Simulation summary

In the lab, TeO2 (P212121) shows b = 4.881 Å (single crystal, 296 K, single-crystal X-ray diffraction, on the paper's own axes). In the lab, TeO2 (α (paratellurite), P41212) shows a density of 6 g/cm³ (single crystal). gamma-tellurium dioxide (P2<sub>1</sub>2<sub>1</sub>2<sub>1</sub>) was studied in r2SCAN, where its lattice constant b equals 4.882 Å, its lattice constant c equals 8.784 Å, its density equals 5.575 g/cm³ and its mean distance to the nearest neighbour equals 1.875 Å.

Within HISS, Ni<sub>2</sub>W<sub>3</sub> (C2/m) is found to have a lowest optical phonon at the zone centre (negative if imaginary) of 98.54 cm⁻¹.

Sn<sub>3</sub>HfS<sub>8</sub> (P2) was studied in r2SCAN, where its volume equals 22.3 Å³/atom.

Within PET-OMAD-S (machine-learned potential), Nb4GeSiN2 (P-6m2) is found to have a shear modulus (Hill average) of 81.11 GPa, a Young's modulus (Hill average) of 214.1 GPa, an elastic constant C11 of 257.8 GPa, an elastic constant C12 of 133.1 GPa, an elastic constant C13 of 185.3 GPa and an elastic constant C33 of 286.6 GPa.

GaZn<sub>2</sub>Ca<sub>3</sub> (P4/mmm) (+0.5% (100) biaxial strain) was studied in HSE06, where its calculated band gap equals 0.00 eV.

Experimentally, CoGe2 (phase not stated) has a band gap of 0 eV (metallic, no gap). CoGe<sub>2</sub> (cobalt digermanide) (Cmce) was studied in HSE06, where its calculated band gap equals 0.00 eV.

SnSi6C (P3m1) (at 5 GPa) was studied in r2SCAN, where its density of states within about 0.2 eV of the Fermi level equals 0.158 states/eV per atom.

Within LDA, Cd<sub>6</sub>Te<sub>5</sub>Se (Cm) (remark: doubtful: it includes the strain energy of another functional's geometry) is found to have an energy of mixing from CdSe and CdTe in the R3m structure of 7.720 meV/atom.

Within r2SCAN, ZnYSi (I4<sub>1</sub>md) (at the lattice parameters of LaZnSi) is found to have a resistivity from phonons at 300 K (in the basal plane) of 43.54 μΩ cm, a resistivity from phonons at 300 K (along c) of 44.25 μΩ cm, an electron-phonon coupling constant λ of 0.553 and an electrons' mean free path at 300 K of 4.417 nm.

Within r2SCAN, V<sub>2</sub>ScYO<sub>8</sub> (I-4) is found to have a mean electronic relative permittivity of 5.059, a long-wavelength refractive index (mean over directions) of 2.249 and a birefringence (extraordinary less ordinary index) of -0.127.

Within r2SCAN, Al<sub>6</sub>N<sub>5</sub>P (P31m) (-1.2% (0001) biaxial strain) is found to have a calculated smallest direct gap of 3.943 eV.

Within PET-OMAD-S (machine-learned potential), CaSn3Te4 (Pm-3m) is found to have a shear modulus (Hill average) of 21.73 GPa, a Young's modulus (Hill average) of 55.09 GPa, a highest zone-centre vibration of the computed cell of 170.4 cm⁻¹, an energy of mixing from SnTe and CaTe in the Fm-3m structure of 8.130 meV/atom, a Poisson's ratio (Hill average) of 0.268 and a longitudinal speed of sound in a polycrystal of 3.370 km/s.

Within PBEsol, MoP<sub>2</sub> (molybdenum diphosphide) (C2/m) (at the lattice parameters of NbP<sub>2</sub>) is found to have a lowest optical phonon at the zone centre (negative if imaginary) of 166.0 cm⁻¹.

Ga<sub>2</sub>AlInAs<sub>2</sub>Sb<sub>2</sub> (Pm) was studied in r2SCAN, where its volume equals 27.2 Å³/atom.

Within PET-OMAD-S (machine-learned potential), Al<sub>2</sub>AgPdTi<sub>2</sub> (P-6m2) (remark: without LO-TO splitting) is found to have a highest zone-center phonon frequency of 314 cm-1.

Ga<sub>3</sub>AlAsSb<sub>3</sub> (Pmm2) was studied in r2SCAN, where its formation energy equals -0.29 eV/atom.

Ti2TaAl5 (I4/mmm) was studied in r2SCAN, where its formation energy equals -0.38 eV/atom.

InAgMg<sub>2</sub>Se<sub>4</sub> (I-42m) (+0.75% (100) biaxial strain) was studied in r2SCAN, where its lowest optical phonon at the zone centre (negative if imaginary) equals 46.61 cm⁻¹, its mean electronic relative permittivity equals 5.596 and its long-wavelength refractive index (mean over directions) equals 2.365.

Within PET-OMat-S (machine-learned potential), RhVMo<sub>2</sub> (P4/mmm) is found to have a bulk modulus of 234 GPa.

Cd<sub>2</sub>Mg<sub>2</sub>KSb<sub>3</sub> (R-3m) was studied in PET-OMat-S (machine-learned potential), where its shear modulus (Hill average) equals 13.72 GPa, its Young's modulus (Hill average) equals 34.98 GPa, its elastic constant C11 equals 55.95 GPa, its elastic constant C12 equals 22.97 GPa, its elastic constant C13 equals 12.69 GPa and its elastic constant C33 equals 34.83 GPa.

Within r2SCAN-L, Sn<sub>2</sub>ZrSe<sub>4</sub>Te<sub>2</sub> (P3m1) is found to have a density of states within about 0.2 eV of the Fermi level of 0.143 states/eV per atom.

BiHgCsF<sub>6</sub> (P3) was studied in vdW-DF3-opt1, where its formation energy equals -2.28 eV/atom.

In experiments on FePt (chemically ordered), the ordered moment is 2.8 μB (for Fe, neutron diffraction). FePt (iron platinum) (Amm2) was studied in r2SCAN, where its density of states within about 0.2 eV of the Fermi level equals 0.552 states/eV per atom, its spin polarisation near the Fermi level equals -45.41 % and its largest spin moment on one atom equals 3.272 μB.

When unstrained ScNbO4 (monoclinic wolframite-type, P2/c) is measured, the band gap is 4.8 eV (powder, UV-vis diffuse reflectance). ScNbO<sub>4</sub> (scandium niobate) (Cmc2<sub>1</sub>) (+2.4% (001) biaxial strain) was studied in HSE06, where its calculated smallest direct gap equals 4.355 eV, its energy relative to the unstrained cell equals 12.81 meV/atom and its mean in-plane stress, positive in tension equals 6.550 GPa.

Within HSE06, W<sub>3</sub>N<sub>2</sub> (R-3c) is found to have a calculated band gap of 0.00 eV.

Within r2SCAN+rVV10, Rh<sub>4</sub>ScMg (F-43m) is found to have a volume of 15.9 Å³/atom.

MgAgAs-type PtTiGe (uniaxial [110] strain of +1.5%) was studied in evGW@r2SCAN, where its calculated band gap equals 1.37 eV.

MnGeF<sub>6</sub> (P-1) was studied in PBEsol (remark: doubtful), where its hole mass (harmonic mean over directions) equals 3.740 m_e.

Within PBEsol, Cr3Si (Fm-3m) is found to have a bulk modulus of 233 GPa.

Cu<sub>2</sub>BaP<sub>2</sub> (I4/mmm) was studied in WC, where its density of states within about 0.2 eV of the Fermi level equals 0.481 states/eV per atom.

Within SOGGA11, ordered Sn<sub>0.125</sub>Si<sub>0.375</sub>Ge<sub>0.5</sub> (P-43m) is found to have a highest zone-centre vibration of the computed cell of 378.5 cm⁻¹ and an energy of mixing from SiGe and SnGe in the F-43m structure of 38.82 meV/atom.

In experiments on CuAlO2 (delafossite, R-3m), the highest zone-centre phonon is 767 cm⁻¹ (powder, Raman spectroscopy). Within r2SCAN, beta-cuprous aluminate (remark: without LO-TO splitting) is found to have a highest zone-center phonon frequency of 830 cm-1.